vdW-DF-cx predicts that IrNiRu2Si8 in R3m (remark: doubtful: it includes the strain energy of another functional's geometry) has a formation energy of -0.35 eV atom⁻¹. PET-OMat-S (machine-learned potential) predicts that TaAl12 in Im-3 (remark: without LO-TO splitting) has a highest Γ-point phonon frequency of 336 cm⁻¹. PBE gives a freestanding sheet of Mo2ReS5Se (in-plane εxx = εyy = +1.6%) (remark: doubtful) a density of states within about 0.2 eV of the Fermi energy of 0.327 states/eV per atom. r2SCAN gives CoF6InRb in Imma a largest atomic spin magnetic moment of 2.760 μ_B. PBE gives RuTe2 in Pa-3 (+3% biaxial strain in the (001) plane) a ρ_calc of 8.344 g/cm³, a mean nearest-neighbour distance of 2.685 Å, a shortest bond length from Ru to its first coordination sphere of 2.685 Å, a first-shell Ru bond distance (max.) of 2.743 Å and a strain component in the direction normal to (001) of -1.045 %. When unstrained RuTe2 (pyrite, Pa-3) is measured, the density is 9.066 g/cm³. PBE0@PBE gives O5Pb3Zr in I4/mcm (external pressure of 6 GPa) a calculated minimum direct band gap of 3.168 eV. PBEsol predicts that AsNb5P5Ta in Cm has a shortest bond length from P to its first coordination sphere of 2.512 Å and a first-shell P bond distance (max.) of 2.547 Å. PBEsol gives AsCd2F in R-3m (external pressure of 10 GPa) an average volume per atom of 15.6 Å3/atom. PET-MAD-S 1.6 (machine-learned potential) gives NaLaS2 in I41/amd an average volume per atom of 25.3 Å3/atom. WC predicts that alpha-Fe (uniaxial strain ∥ [001]: -3.6%) has a calculated electronic band gap of 0.00 eV. Experimentally, unstrained Fe (Im-3m) has a band gap of 0 eV (a metal, no gap). HSE06 gives F6NiRb2 in Fm-3m ((001) biaxial strain, ε∥ = +3%, ε⊥ = 0) a calculated electronic band gap of 4.39 eV. PBE+D3(BJ) predicts that Cl6Cu2Zn in C2/m has a net spin moment of 0.22 μB per atom. PET-OMat-S (machine-learned potential) gives Pt6SnZn in P4/mmm a frequency of the lowest Γ-point optical mode (negative values denote imaginary frequencies) of 44.53 cm⁻¹. PET-OMAD-S (machine-learned potential) predicts that C2GaNb in P63mc has a bulk modulus B of 160 GPa. r2SCAN predicts that CrCuO3 in Cc has a net spin moment of 0.60 μB per atom. PBE predicts that MgHf2O5 in Cmcm has a formation energy of -3.32 eV atom⁻¹. PBE+D3(BJ) gives In4S3Se3 in P2/m (-3% (001) biaxial strain) a strain energy of 17.75 meV per atom and a mean in-plane stress σ∥ (positive = tensile) of -4.094 GPa. HSE06 gives a freestanding sheet of GeSb2Se2Te2 (uniaxial strain of +2.25% parallel to the shortest primitive vector, no Poisson relaxation) (remark: doubtful: the step to a band edge, which was taken from another method's bands, may not hold here) a calculated minimum direct band gap of 1.090 eV. LDA (VWN) gives C2WZr in R-3m a density of states within about 0.2 eV of the Fermi energy of 0.282 states/eV per atom and a ⟨vF⟩ of 6.029 10⁵ m/s. LDA gives HfSiO4 in F-43m a static relative permittivity of 3.8. As measured, HfSiO4 (amorphous) has a static permittivity of 11. SCAN gives HfTi2Mo3N6 in P3m1 a density of states within about 0.4 eV of the Fermi energy of 0.380 states/eV per atom. LDA gives Cu2GaO4Sc in P-31m a hole eff. mass (directional harmonic avg.) of 2.227 m₀. PET-OMat-S (machine-learned potential) gives InNbV2 in Ama2 (-0.75% (001) biaxial strain) an average volume per atom of 16.6 Å3/atom. PET-OMat-S (machine-learned potential) gives CoCu2Ni in Fm-3m (external pressure of 6 GPa) an average volume per atom of 11.0 Å3/atom. SevenNet-l3i5 (machine-learned potential) predicts that FeMnO6P2 in R3 has a frequency of the lowest Γ-point optical mode (negative values denote imaginary frequencies) of -89.43 cm⁻¹. PBEsol gives Al4AsBi2Sb in P-42m a frequency of the lowest Γ-point optical mode (negative values denote imaginary frequencies) of 42.40 cm⁻¹. PBEsol predicts that SrCaHfIrO6 in I-4 (+0.75% uniaxial strain along [100]) has a lattice parameter c of 8.034 Å, a ρ_calc of 7.912 g/cm³, a mean nearest-neighbour distance of 2.101 Å, a shortest bond length from O to its first coordination sphere of 1.988 Å, a first-shell O bond distance (max.) of 2.047 Å and a mean transverse strain ε_trans of -0.241 %. LDA gives Fe2MnNi9 in Cmmm (+1.6% (001) biaxial strain) a calculated electronic band gap of 0.00 eV. PBEsol predicts that HfO6Sr2Ti in P4/mmm ((001) biaxial strain, ε∥ = -2.4%, ε⊥ = 0) (remark: doubtful) has a strain energy of 23.32 meV per atom. PBE gives AgAsCa in P-62m (+1.6% (0001) biaxial strain) an average volume per atom of 22.3 Å3/atom. Experiment gives unstrained AgAsCa (P-62m) a volume of 21.32 Å³/atom (diffraction). PBE predicts that AlN2Sc in P4/mmm (+0.8% (110) biaxial strain) has a frequency of the lowest Γ-point optical mode (negative values denote imaginary frequencies) of 95.12 cm⁻¹. r2SCAN gives GeNa6O8W in P2 (lattice parameters set to Na6SnWO8 values) a calculated electronic band gap of 3.50 eV.